First-principles data

| formula | symmetry | system | functional | remark | calculated bandgap energy [eV] | experiment |
|---|---|---|---|---|---|---|
| CaFeC | P4/nmm | - | PBEsol+DMFT | - | 0.00 | - |
| Ga2SeS | R3m, rhombohedral | - | GW (G₀W₀@PBEsol) | - | 2.22 | - |
| uranium dibismuthide | Pnma, orthorhombic | - | HSE | - | 0.00 | UBi2 (P4/nmm): band gap = 0 eV (a metal, no gap) |
| InGaB2As4 | P1, triclinic | lattice fixed to that of InGaB2P4 | HSE | - | 0.63 | - |
| Cd3Mg3SSe5 | Cm, monoclinic | - | TM | - | 1.71 | - |
| C8H6N2O2Te4 | P-1, triclinic | -1.5% (010) biaxial strain | HSE06+D3(BJ) | - | 0.00 | - |
| CH6BF4N3 | R3m | at 2 GPa | HISS | - | 8.22 | CH6BF4N3 (R3m) at ambient pressure: optical gap = 6.42 eV (UV transmission cut-off edge) |
| Sr2HfPbO6 | R3, rhombohedral | - | CAM-B3LYP | - | 7.04 | - |
| Hf5Bi4 | I4/m, tetragonal | - | HSE12s | - | 0.00 | - |
| palmierite-type Ba3Nb2O8 | R-3m | - | WC | - | 4.47 | - |
| IrNi4 | Immm, orthorhombic | - | vdW-DF2 | - | 0.00 | - |
| HfSeH2 | R3m, rhombohedral | - | vdW-DF2 | - | 1.07 | - |
| Ag3GeF7 | R3m, rhombohedral | uniaxially strained by +3% along [11-20] | GW (G₀W₀@HSE06) | - | 3.92 | - |
| Sn3Ge2Si7 | P3m1, trigonal | +2% biaxial strain in (11-20), no Poisson relaxation | r2SCAN+SOC | doubtful: the gap is so narrow that the bands may be crossed or inverted | 0.10 | - |
| K5CuO2Te | P4/mmm, tetragonal | - | HSE | - | 2.53 | - |
| Ag3Zn | Fm-3m, cubic | lattice fixed to that of Li3Zn | HSE | - | 0.00 | - |